Calculated properties

Q: What does HSE06@PBE give for a two-dimensional structure of r-boron nitride (3L)?
A: The calculated direct band gap is 5.804 eV.
In the lab, BN (hexagonal (layered), P63/mmc) shows a smallest direct gap of 6.42 eV (film, 300 K, photocurrent excitation spectroscopy).

Q: What does GGA-PBE give for a N substitutional on O (next to 1 Zr) in Pb₂ZrTiO₆ (PZT 50/50) (Pm) (sublattice concentration 1/18)?
A: The total spin magnetic moment of the cell is 1 μ_B and the maximum local spin moment is 0.484 μ_B.

Task: estimate the GGA-PBEsol result for a film, in (010) orientation, of CdHgZnTe₃ (film thickness ca. 9 Å, Miller indices {100} in the underlying tetragonal lattice, Se substitution at the outermost Te positions).
Answer: ionisation energy 5.42 eV

Q: What does GGA-PBEsol give for the (112̄0) facet of CrCdSTe (P3m1) (5.7 Å thick film)?
A: The maximum local spin moment is 3.158 μ_B.

Q: What does PET-OMat-S (machine-learned potential) give for the (110) surface of Ta2NbC3 (I4/mmm) (9.0 Å film)?
A: The surface formation energy is 1.16 J/m².

Q: What does optB88-vdW give for a sheet of MoSSe (P63mc) (1 layer) (remark: doubtful)?
A: The conduction-band effective mass is 0.55 m_0.

Q: What does PBE+D3(BJ) give for a sheet of Tl2O (R-3m) (1 layer)?
A: The mh* (harmonic average over directions) is 0.224 m_0.

Task: estimate the MACE-MPA-0+D3(BJ) (machine-learned potential) result for a neutral In antisite on the Sb site (next to 2 Ga and 2 In) in In₅Ga₂AlSb₈ (Amm2) (vs. pure elements, 32 atoms/cell).
Answer: formation enthalpy 0.91 eV

Task: estimate the PET-OMAD-S (machine-learned potential) result for Ca₄SiIBr₃ (P4̄3m).
Answer: single-crystal elastic constant C11 46.20 GPa, single-crystal elastic constant C12 16.80 GPa, single-crystal elastic constant C44 -0.39 GPa and maximum phonon frequency at Γ (simulation cell) 253.4 cm⁻¹

Q: What does optB88-vdW give for the (111) facet of Rb₂SbCl₆ (Fm3̄m) (17.5 Å thick film)?
A: The density of electronic states g(E) within roughly 0.2 eV on either side of the Fermi level is 0.398 states/eV per atom.

Task: estimate the r²SCAN result for a neutral Si vacancy in wurtzite SiGe (P63mc) (36-atom cell, Ge-rich).
Answer: formation enthalpy 2.94 eV

Task: estimate the HSE06@PBE result for the (010) facet of MgZn₂Se₃ (Imm2) (18.3 Å thick film).
Answer: E_vac − E_CBM 3.82 eV

Task: estimate the r²SCAN result for the (010) facet of ordered PdGe₀.₅Si₀.₅ (Pmc2₁) (12.6 Å thick film) (remark: doubtful).
Answer: density of electronic states g(E) within roughly 0.2 eV on either side of the Fermi level 0.371 states/eV per atom

Q: What does GGA-PBE give for a neutral vacancy on the Mg sublattice (site 2 of 2) in Mg₅ZnO₆ (P31m) (36-atom simulation cell)?
A: The calculated max. energy gap near EF is 2.897 eV and the calculated gap between the highest occupied and lowest unoccupied levels is 0.000 eV.

Q: What does DFT-LDA give for the (001) facet of LaNiSi₂ (Cmcm) (6.1 Å thick film)?
A: The density of electronic states g(E) within roughly 0.2 eV on either side of the Fermi level is 0.761 states/eV per atom.

Task: estimate the optB88-vdW result for a Cd substitutional on In (site 3 of 3) in ordered In₁.₅Al₀.₅O₃ (R3) (sublattice concentration 1/12).
Answer: total spin magnetic moment of the cell 1 μ_B and maximum local spin moment 0.114 μ_B

Task: estimate the r²SCAN result for the (110) surface of LiNi2Sn (Fm-3m) (10.6 Å film).
Answer: density of electronic states g(E) within roughly 0.2 eV on either side of the Fermi level 0.625 states/eV per atom

Q: What does GGA-PBEsol give for the (100) facet of La₃Sc (Imm2) (7.2 Å thick film)?
A: The calculated band-gap energy is 0.00 eV.

Task: estimate the GGA-PBE result for a (0001) film of AuAg3 (about 10 Å thick, with In for the outermost Ag).
Answer: WF 4.06 eV

Q: What does rVV10 give for BiSbSe₂Te (R3m)?
A: The conduction-band effective mass is 0.11 m_0.

Task: estimate the LAK result for a neutral Ti antisite on the Zr site in ordered Zr₀.₂₅Ti₀.₇₅N (Pm3̄m) (vs. pure elements, 32 atoms/cell) (remark: doubtful: it includes the strain energy of another functional's geometry).
Answer: formation enthalpy -0.73 eV

Q: What does GGA-PBEsol give for a neutral vacancy on the Nb sublattice in K₃TaNb₂O₉ (Amm2) (30-atom simulation cell)?
A: The mean radial displacement of the defect's first coordination shell (positive outward) is -0.154 Å and the largest displacement of a host atom is 1.307 Å.

Q: What does GGA-PBE give for a neutral vacancy on the O sublattice (site 1 of 9) in LaYO₃ (lanthanum yttrium oxide) (P1) (vs. pure elements, 30 atoms/cell)?
A: The formation enthalpy is 6.26 eV.

Q: What does GGA-PBE give for a neutral vacancy on the Ga sublattice in ordered Sc₀.₅Ga₀.₅N (Pmmn) (32-atom simulation cell)?
A: The mean radial displacement of the defect's first coordination shell (positive outward) is 0.118 Å and the largest displacement of a host atom is 0.180 Å.

Task: estimate the vdW-DF result for the (110) facet of B2 TiCo (4.2 Å thick film).
Answer: density of electronic states g(E) within roughly 0.2 eV on either side of the Fermi level 0.903 states/eV per atom and maximum local spin moment 0.000 μ_B

Task: estimate the GGA-PBE result for the (0001) facet of hexagonal close-packed lutetium (21.9 Å thick film).
Answer: WF 3.36 eV
Experimentally, Lu (hcp, P63/mmc) has a work function of 3.3 eV.

Q: What does GGA-PBE give for the (001) facet of rutile tin dioxide (P4₂/mnm) (6.5 Å thick film)?
A: The surface formation energy is 1.62 J/m².

Q: What does r²SCAN give for the (11-20) surface of SnSi3 (P3m1) (10.1 Å film, hydrogen-capped)?
A: The calculated direct band gap is 1.824 eV.

Q: What does PET-OMat-S+D3(BJ) (machine-learned potential) give for InSc₃Al₂N₆ (Cm)?
A: The isotropic shear modulus μ (Hill approximation) is 52.52 GPa, the Hill Young's modulus EH is 141.0 GPa, the maximum phonon frequency at Γ (simulation cell) is 740.9 cm⁻¹, the νH is 0.342, the polycrystalline longitudinal sound velocity is 7.276 km/s and the isotropic aggregate VS is 3.564 km/s.

Q: What does PBE+U give for the (010) facet of Na₂MnCl₄ (Pbam) (6.0 Å thick film)?
A: The net magnetization is 0.71 Bohr magnetons per atom.

Task: estimate the MACE-MPA-0 (machine-learned potential) result for a C substitutional on N in ordered Ta₀.₅Nb₀.₅N (P6̄) (sublattice concentration 1/18).
Answer: substitutional energy 1.85 eV

Task: estimate the GGA-PBEsol result for a neutral vacancy on the Ca sublattice in CaZn₂Sb₂ (P3̄m1) (vs. pure elements, 30 atoms/cell).
Answer: formation enthalpy 2.90 eV